Calculated properties

Q: What does PBE give for Ca4PBiO (I4mm, tetragonal) ((100) biaxial strain, ε = +0.5%)?
A: The V/N is 25.0 A^3/atom.

Task: estimate the LDA result for Sn3CuO4 (P4mm, tetragonal) (remark: doubtful: it includes the strain energy of another functional's geometry).
Answer: formation energy per atom -1.13 eV atom⁻¹

Q: What does PBE+D3(BJ) give for In3PSb2 (I-4m2) (+1.5% biaxial strain in the (001) plane, other dimensions held)?
A: The lowest optical-branch frequency at the BZ center (negative for an imaginary mode) is 36.54 cm⁻¹.

Q: What does LDA give for Ga2PAs (P-4m2, tetragonal) (constrained to the Al2PAs lattice)?
A: The K0 is 78 GPa.

Q: What does PBE+D4 give for KLaBi (I4/mmm, tetragonal)?
A: The V/N is 40.5 A^3/atom.

Measurements on unstrained C (Fd-3m) find a volume of 5.67 Å³/atom (diffraction).
Q: What does PBEsol give for cubic diamond (C) ((111) biaxial strain, ε = -0.75%)?
A: The V/N is 5.5 A^3/atom.

Q: What does PBEsol give for pyrochlore Lu2Ti2O7 (under 2 GPa pressure) (remark: doubtful)?
A: The orientationally averaged effective hole mass (harmonic average) is 1.149 m0.

Q: What does PBEsol give for Al2Ga2SiO8 (C2/m, monoclinic) (under uniaxial strain of +1.6% in the [100] direction, other dimensions fixed)?
A: The orientationally averaged effective hole mass (harmonic average) is 3.106 m0, the ΔE vs. the undeformed cell is 1.574 meV atom⁻¹ and the axial stress under uniaxial loading (tensile positive) is 3.637 GPa.